{"formula": "AlIn2N3", "sg": "Cmcm, #63", "xc": "GLLB-SC", "mean electron effective mass [electron masses]": 0.15}
{"formula": "AlMnRhTa", "sg": "F-43m, #216", "xc": "DFT (PBE)", "bulk modulus [GPa]": 219}
{"formula": "Mn2CuAl", "sg": "Pmmm", "case": "+2.25% shear strain between [010] and [100]", "xc": "PBE+rVV10L", "net magnetic moment [μB per atom]": 1.35}
{"formula": "Ruddlesden–Popper Li2Nb2O7Sr", "sg": "I4/mmm, #139", "case": "biaxially strained by +2% in the (001) plane", "xc": "DFT (PBEsol)", "lattice constant a [Å]": 4.028, "lattice constant c [Å]": 17.53, "density [g/cm³]": 4.664, "mean distance to the nearest neighbour [Å]": 2.039, "shortest distance from Sr to its first shell of neighbours [Å]": 2.755, "longest distance from Sr to its first shell of neighbours [Å]": 2.848, "experimental value": "unstrained Li2Nb2O7Sr (I4/mmm): a = 3.958, c = 18.011 Å (diffraction)"}
{"formula": "cubic niobium(III) nitride", "case": "P = 2.5 GPa", "xc": "WC", "remark": "doubtful", "density of states within about 0.2 eV of the Fermi level [states/eV per atom]": 0.449}
{"formula": "gadolinium copper oxide", "sg": "I4/mmm, #139", "case": "biaxially strained by +1.5% in the (001) plane", "xc": "DFT (PBE)", "volume [Å³ per atom]": 13.4, "experimental value": "unstrained Gd2CuO4 (I4/mmm): volume = 12.85 Å³/atom (diffraction)"}
{"formula": "MoNRu", "sg": "I-4m2, #119", "xc": "r2SCAN meta-GGA", "lattice constant a [Å]": 4.140, "lattice constant c [Å]": 8.214, "density [g/cm³]": 9.957, "mean distance to the nearest neighbour [Å]": 2.058, "shortest distance from Ru to its first shell of neighbours [Å]": 2.074, "longest distance from Ru to its first shell of neighbours [Å]": 2.182}
{"formula": "HfNb2Se8Zr", "case": "nanosheet, using the HfZrTi2Se8 cell parameters", "xc": "DFT (PBE)", "work function [eV]": 5.05}
{"formula": "cubic BaZrO3", "sg": "Pm-3m", "case": "+0.8% uniaxial strain along [111]", "xc": "DFT-LDA", "lattice constant a [Å]": 4.166, "density [g/cm³]": 6.353, "mean distance to the nearest neighbour [Å]": 2.253, "shortest distance from Ba to its first shell of neighbours [Å]": 2.936, "longest distance from Ba to its first shell of neighbours [Å]": 2.956, "mean transverse strain [%]": -0.224, "experimental value": "BaZrO3 (cubic perovskite, Pm-3m): a = 4.195 Å (powder, undoped, XRD Rietveld refinement); unstrained BaZrO3 (cubic perovskite, Pm-3m): density = 6.24 g/cm³"}
{"formula": "titanium disulphide", "sg": "P-3m1, #164", "xc": "PBE+D3(BJ)", "volume [Å³ per atom]": 17.9, "experimental value": "volume = 18.96 Å³/atom (diffraction)"}
{"formula": "Li3PS3Se", "sg": "Ama2, #40", "xc": "MACE-MPA-0+D3(BJ) (machine-learned potential)", "bulk modulus [GPa]": 34}
{"formula": "ferric niobate", "sg": "Cmmm, #65", "case": "+2% (001) biaxial strain, out-of-plane dimension fixed", "xc": "CHGNet 0.3.0 (machine-learned potential)", "remark": "not the ground state", "energy relative to the unstrained cell [meV/atom]": 10.15, "mean in-plane stress, positive in tension [GPa]": 6.968}
{"formula": "Ba4VMo2O12", "sg": "C2/m", "xc": "PBE+U", "volume [Å³ per atom]": 14.2}
{"formula": "C3Ge3HfPb5", "sg": "P3m1, #156", "xc": "PET-OMAD-S (machine-learned potential)", "volume [Å³ per atom]": 22.4}
{"formula": "GaO3Sc", "sg": "C2/m, #12", "xc": "RPBE", "remark": "doubtful: it includes the strain energy of another functional's geometry", "formation energy [eV per atom]": -2.61}
{"formula": "Cd2MgO4Zn", "sg": "P3m1, #156", "case": "biaxially strained by -0.5% in the (11-20) plane", "xc": "MACE-MPA-0 (machine-learned potential)", "volume [Å³ per atom]": 14.5}
{"formula": "FeNi6Pt", "sg": "P4/mmm, #123", "case": "uniaxial strain ∥ [001]: -0.75%", "xc": "DFT (PBE)", "mean transverse strain [%]": 0.281}
{"formula": "gallium mononitride", "case": "+2% (0001) biaxial strain, out-of-plane dimension fixed", "xc": "GW (G0W0@PBE)", "calculated band gap [eV]": 2.43, "experimental value": "unstrained GaN (hexagonal, P63mc): band gap = 3.4 eV"}
{"formula": "Mg3O4Zn", "sg": "R-3m, #166", "case": "uniaxial strain ∥ [11-20]: -1%", "xc": "rigid-ion Morse (force field)", "remark": "without LO-TO splitting", "highest zone-center phonon frequency [cm⁻¹]": 721}
{"formula": "F8SiSn", "case": "nanosheet", "xc": "DFT (PBE)", "ionization potential [eV]": 10.61}
{"formula": "Ba3Cr2O7", "sg": "Cmce, #64", "xc": "r2SCAN meta-GGA", "net magnetic moment [μB per atom]": 0.00}
{"formula": "Fe3Mn", "sg": "P4/mmm, #123", "xc": "DFT (PBE)", "remark": "doubtful: it includes the strain energy of another functional's geometry", "formation energy [eV per atom]": 0.10}
{"formula": "BiIr2NbS8", "sg": "Pmn21, #31", "case": "biaxially strained by -2% in the (001) plane", "xc": "r2SCAN+D3(BJ)", "volume [Å³ per atom]": 20.1}
{"formula": "gold", "xc": "DFT (PBEsol)", "density [g/cm³]": 19.25, "mean distance to the nearest neighbour [Å]": 2.885, "lattice constant a [Å]": 4.081, "mean distance from the Au site to its 12 nearest neighbours [Å]": 2.885, "experimental value": "density = 19280 kg/m³, or 19.28 g/cm³ (bulk), a = 4.079 Å (298 K)"}
{"formula": "PdPtTe4", "sg": "P21/c, #14", "xc": "PET-MAD-S 1.6 (machine-learned potential)", "remark": "doubtful: it includes the strain energy of another functional's geometry", "formation energy [eV per atom]": -0.26}
{"formula": "CaCrO6Y2", "sg": "R-3, #148", "xc": "MACE-MPA-0 (machine-learned potential)", "volume [Å³ per atom]": 13.1}
{"formula": "Au2CuSn3", "sg": "C2/m, #12", "xc": "DFT-LDA", "density of states within about 0.4 eV of the Fermi level [states/eV per atom]": 0.373}
{"formula": "Mo2S3Te", "sg": "Imm2, #44", "case": "uniaxial strain ∥ [100]: +1.6%", "xc": "PBE+D3(BJ)", "longest distance from S to its first shell of neighbours [Å]": 2.427, "mean transverse strain [%]": -0.307}
{"formula": "Ga4SSeTe2", "case": "nanosheet, uniaxially strained by +2% along a shortest lattice vector", "xc": "DFT (PBE)", "remark": "doubtful", "electron affinity [eV]": 4.13}
{"formula": "potassium tetrafluorogallate", "sg": "I-4m2, #119", "xc": "DFT (PBE)", "volume [Å³ per atom]": 17.3, "experimental value": "KGaF4 (Pnma): volume = 14.56 Å³/atom (diffraction)"}
{"formula": "CdZnSiO4", "sg": "Imma", "xc": "MACE-MPA-0 (machine-learned potential)", "volume [Å³ per atom]": 11.2}
{"formula": "Ag3Cu3Sn2", "sg": "Pmm2", "case": "+2% biaxial strain in the (001) plane, other dimensions held", "xc": "DFT (PBE)", "calculated band gap [eV]": 0.00}